First-principles data

Measurements on K2O (Fm-3m) find a = 6.449 Å (antifluorite).
Q: What does r2SCAN meta-GGA give for antifluorite K2O?
A: The lattice constant a is 6.364 Å.

Q: What does r2SCAN meta-GGA give for the (100) surface of GaAl4P5 in I-4 (17.4 Å film)?
A: The ionization energy is 5.81 eV.

Task: estimate the MACE-MPA-0+D3(BJ) (machine-learned potential) result for the (111) surface plane of cubic diamond (C) (16.4 Å film, hydrogen-capped).
Answer: surface energy relative to the bulk and H2 molecules -1.577 J/m²

Q: What does HSE06@PBE give for the (100) surface of HfSiO4 in Pmn21 (6.0 Å film)?
A: The electron affinity is 2.62 eV.

As measured, K (Im-3m) has a shear modulus of 1.3 GPa (bcc), a Young's modulus of 3.6 GPa (bcc) and a C44 of 1.88 GPa (single crystal, 298 K, adiabatic).
Q: What does r2SCAN meta-GGA give for body-centered cubic K?
A: The density of states within about 0.4 eV of the Fermi level is 0.721 states/eV per atom, the shear modulus (Hill average) is 1.37 GPa, the Young's modulus (Hill average) is 3.65 GPa and the elastic constant C44 is 2.75 GPa.

Task: estimate the DFT-LDA result for the (010) surface of Cd2SiO4 in Pbam (14.6 Å film).
Answer: ionization energy 5.50 eV

Q: What does PET-OMat-S (machine-learned potential) give for a neutral Sc-on-Cu antisite in ScZrCu2 in P4/mmm (32-atom cell, from the pure elements)?
A: The formation energy is 1.33 eV.

Q: What does PET-OMat-S (machine-learned potential) give for a monoclinic Mg2CdHgTe4(010) slab in No. 8 (9.3 Å film)?
A: The surface energy is 0.22 J/m².

Q: What does HSE06@PBE give for a two-dimensional (2D) nanosheet of monoclinic Ge2Bi3SbTe8 in No. 6 (1 layer)?
A: The ionization energy is 5.31 eV.

Q: What does PBE+D3(BJ) give for a monoclinic GeSi2N4(010) slab in No. 11 (4.4 Å film)?
A: The ionization energy is 5.84 eV.

Q: What does r2SCAN meta-GGA give for Zn4Hg5S3Te6 in P1?
A: The volume is 29.1 Å³ per atom.

Experiment gives Ba3SrNb2O9 (P63/mmc) a volume of 16.33 Å³/atom (diffraction).
Task: estimate the MACE-MPA-0+D3(BJ) (machine-learned potential) result for trigonal Ba3SrNb2O9 in No. 164.
Answer: volume 16.0 Å³ per atom

Q: What does HSE06@PBE give for a rhombohedral NaSbSeTe(11-20) slab in No. 160 (8.4 Å film)?
A: The ionization energy is 4.74 eV.

Q: What does MACE-MPA-0 (machine-learned potential) give for rhombohedral CdCuSe2 in No. 160?
A: The bulk modulus is 44 GPa.

Task: estimate the r2SCAN meta-GGA result for an orthorhombic PdNiGe2(100) slab in No. 31 (5.3 Å film).
Answer: work function 4.45 eV

Measurements on CrSb (P63/mmc) find a volume of 19.88 Å³/atom (diffraction).
Q: What does DFT (PBE) give for NiAs-type CrSb?
A: The volume is 20.4 Å³ per atom.